Computed values

Within DFT (PBEsol), CsCl-type FeRh is found to have a c12 of 191.8 GPa, a c44 of 124.9 GPa, a largest local magnetic moment (spin contribution) of 3.104 μ_B, an intraband plasma frequency ωp (isotropic average) of 5.816 eV, a direction-averaged ρλ of 7.660 10⁻¹⁶ Ω m² and a polycrystalline Poisson's ratio ν (Hill average) of 0.330. Experiment gives it an ordered moment of 3 μB (CsCl structure, for Fe, neutron scattering).